Calculated properties

1. tungsten dinitride (WN2) [Fd-3m], +4.5% axial strain along [001] at fixed cross-section: HSE06@PBE computed energy gap 1.41 eV
2. TiNi3Al8 [C222]: EAM (force field) (remark: doubtful: it relaxed to a cell whose proportions differ from the given one's by over 8%) lowest optical-branch frequency at the BZ center (negative for an imaginary mode) -52.57 cm-1
3. NaLiI6O16 [P-4], biaxial ε_∥ = -1.6%, (100) plane: DFT-PBE (remark: doubtful: the cells may differ in a second way, such as a distortion that only some of them made, so their differences needn't come from the stated change) hole effective mass (harmonic mean over directions) 3.421 m0, strain energy E_s -0.268 meV/atom, mean in-plane normal stress in the tension-positive convention -0.563 GPa
4. naquite (iron monosilicide): DFT-PBEsol (remark: without LO-TO splitting) maximum zone-center phonon frequency (no LO-TO splitting) 481 cm-1 [expt.: highest zone-centre phonon 436 cm⁻¹ (cubic B20, Raman scattering)]
5. MgAu4Sn [F-43m]: DFT-PBE atomic volume 20.6 Å³ per atom
6. W2MoN3 [P3m1]: rVV10+SOC (remark: doubtful: it includes the strain energy of another functional's geometry) heat of formation -0.14 eV/atom
7. Ba4CaO5 [I4/mmm]: SevenNet-0 (machine-learned potential) bulk modulus 57 GPa
8. Mo3SnS8 [Pmm2]: PET-MAD-S 1.6 (machine-learned potential) (remark: doubtful: it includes the strain energy of another functional's geometry) heat of formation -0.66 eV/atom
9. GeBi2Se2Te2, two-dimensional structure: optB88-vdW (remark: doubtful: so small a gap may close between the k-points) computed energy gap 0.05 eV
10. MgGe2TeO6 [Fm-3m]: DFT-PBEsol (remark: doubtful) hole effective mass (harmonic mean over directions) 1.268 m0
11. La2YAl3O9 [Cmmm], biaxial ε_∥ = -0.8%, (001) plane: DFT-PBE strain energy E_s 1.704 meV/atom, mean in-plane normal stress in the tension-positive convention -3.104 GPa
12. HfPtS2Se2 [P2/m], shear strain of +1.12% between the [001] and [010] directions: GW (G₀W₀@PBE) computed energy gap 1.18 eV